DFT results

When Cu4P2O9 (P-1) is measured, the volume is 11.25 Å³/atom (diffraction). Calculations on Cu₄P₂O₉ (Pnma, #62) with MACE-MPA-0 (machine-learned potential) yield a volume per atom of 12.0 Å3/atom.
With SevenNet-l3i5 (machine-learned potential), we obtain for PdTl₂F₅ (P4/mmm, #123) a volume per atom of 20.5 Å3/atom.
Calculations on MnNiN₂ (I4̄2d, #122) with DFT (PBEsol) yield a volume per atom of 9.5 Å3/atom.
With r2SCAN meta-GGA, we obtain for Ag₇Ni₂ (Fmmm, #69) a volume per atom of 15.7 Å3/atom.